Simulation summary

1. Fe2(P2O7)Cl2 [C2]: r2SCAN mass density 2.58 g cm⁻³, energy relative to the most stable decomposition products 17 meV per atom, E_coh per atom 4.88 eV/atom
2. VCrTe4 [Pmn21]: r²SCAN+rVV10 ΔEf -0.44 eV/atom
3. AlGa3Au2 [P4/nmm], (102)-oriented surface: r2SCAN surface energy σ 0.87 J/m²
4. ZnK2Sb2Te5 [P21/m]: HSEsol volume per atom 34.8 Å3/atom
5. S [I41/acd]: r²SCAN+D4 volume per atom 26.4 Å3/atom [lab value: S (Fddd): volume = 25.52 Å³/atom (diffraction)]
6. HgNi2O3 [R-3m]: r²SCAN+U computed direct band gap 1.43 eV
7. Sc2GaTiO6 [P-31c]: r²SCAN+U volume per atom 12.8 Å3/atom
8. Fe6Co4ZnGeO16 [Cm]: r2SCAN (remark: the magnetic order is undecided) largest atomic magnetic moment 3.87 μ_B, magnetization 1.18 T, abs(P(EF)) 6 %, energy of the lowest non-ferromagnetic order relative to the ferromagnetic state -86 meV per magnetic atom